First-principles data

- MnCuSb₆Te₂ (space group P3̄m1, No. 164): PBE volume 31.2 Å³ per atom
- CsPbBr3 (space group P63/mmc): r²SCAN+rVV10 formation energy -1.45 eV per atom
- LiScIr₂ (space group Fm3̄m, No. 225): r2SCAN formation energy -0.52 eV per atom
- LiSc₂SbO₆ (space group P2₁/c, No. 14): r2SCAN density 4.73 g/cm³, energy above competing phases 46 meV/atom, cohesive energy 5.73 eV/atom
- Mn2TiRuO6 (space group R3): r²SCAN+U lead of parallel spins over the best other order 24 meV per magnetic atom
- Sr₂FeMoO₆ (space group P4/mmm, No. 123): r2SCAN calculated band gap 0.00 eV [experiment: Sr2FeMoO6 (double perovskite, P4/mmm): band gap = 0 eV (metallic, no gap)]
- AlZrF6 (space group P-1): r2SCAN net magnetic moment 0.12 μB per atom
- Th₃Re₅Si₅ (space group Amm2, No. 38): r2SCAN calculated band gap 0.00 eV
- Cs₂Hg₃Te₄ (space group Pbcn, No. 60): r²SCAN+rVV10 density 6.76 g/cm³, energy above competing phases -23 meV/atom, cohesive energy 2.17 eV/atom
- (H₃O)Cl·H₂O (space group Pm, No. 6): r²SCAN+rVV10 formation energy -1.00 eV per atom
- SrAu₄Cd₂ (space group I4/mmm, No. 139): r2SCAN density 12.41 g/cm³, energy above competing phases -50 meV/atom, states at Fermi level 0.23 per eV per atom
- Cs₂KNiO₄ (space group P2₁/m, No. 11): r²SCAN+rVV10 largest atomic moment 2.09 μB, magnetisation 0.00 T, lead of parallel spins over the best other order -17 meV per magnetic atom
- NaLuS₂ (space group R3̄m, No. 166): r²SCAN+rVV10 formation energy -2.12 eV per atom
- Nb₃Mn₂Ge₃O (space group P6₃/mcm, No. 193): r2SCAN volume 14.2 Å³ per atom
- Mn2Rh5AlB2 (space group P4/mbm): r2SCAN density 9.00 g/cm³, cohesive energy 5.63 eV/atom, states at Fermi level 0.282 per eV per atom
- hexagonal MnPtGa: PBE largest atomic moment 3.61 μB, magnetisation 0.00 T, size of the spin polarisation at Fermi level 0.0 %, lead of parallel spins over the best other order -21 meV per magnetic atom [experiment: saturation moment per atom = 0.8767 μB (Ni2In type, powder, 4 K, VSM magnetometry)]
- Cs₂PdI₂Br₄ (space group Imm2, No. 44): HSEsol calculated least direct gap 1.01 eV, calculated band gap with spin-orbit coupling 0.78 eV, density 4.88 g/cm³, energy above competing phases 31 meV/atom
- RbLiPt (space group P4/nmm, No. 129): r2SCAN net magnetic moment 0.00 μB per atom
- Ag₂CuNbSe₄ (space group I222, No. 23): HSE06 calculated band gap 1.60 eV
- V2FeB7 (space group R-3m): PBE volume 7.7 Å³ per atom
- RbBi₃O₄F₂ (space group Amm2, No. 38): G0W0 with spin-orbit coupling calculated band gap 4.02 eV
- Na2GeP2Se6 (space group C2/m): r2SCAN electronic permittivity by r2SCAN 6.33
- Ca₂AlNbO₆ (space group P2₁/c, No. 14): r2SCAN density 4.44 g/cm³, energy above competing phases -26 meV/atom, cohesive energy 6.41 eV/atom
- Ti₃V₂P₃ (space group P6₃/mcm, No. 193): PBE formation energy -1.05 eV per atom
- Sr₂CmTaO₆ (space group P2₁/c, No. 14): mBJ calculated excess of the least direct gap over the band gap in mBJ 0.00 eV
- CaCo₄ (space group I4/mmm, No. 139): PBE density 6.09 g/cm³, cohesive energy 4.25 eV/atom, states at Fermi level 0.70 per eV per atom
- CrBr₂ (space group C2/m, No. 12): r²SCANh band gap by r2SCANh 2.49 eV, excess of the least direct gap over the band gap by r2SCANh 0.04 eV
- MgZrPd₂ (space group Fm3̄m, No. 225): r2SCAN net magnetic moment 0.00 μB per atom
- Mn₂CoGe₂ (space group Amm2, No. 38): r2SCAN largest atomic moment 3.49 μB, magnetisation 1.26 T, size of the spin polarisation at Fermi level 27 %, lead of parallel spins over the best other order 36 meV per magnetic atom
- PbGe2I6 (space group R-3m): r²SCAN+rVV10 calculated band gap 2.14 eV
- PaO₂Cl (space group Cmcm, No. 63), spin-paired calculation: r²SCAN+rVV10 volume 19.5 Å³ per atom
- Ba₂In₂O₅ (space group Ima2, No. 46): PBE net magnetic moment 0.00 μB per atom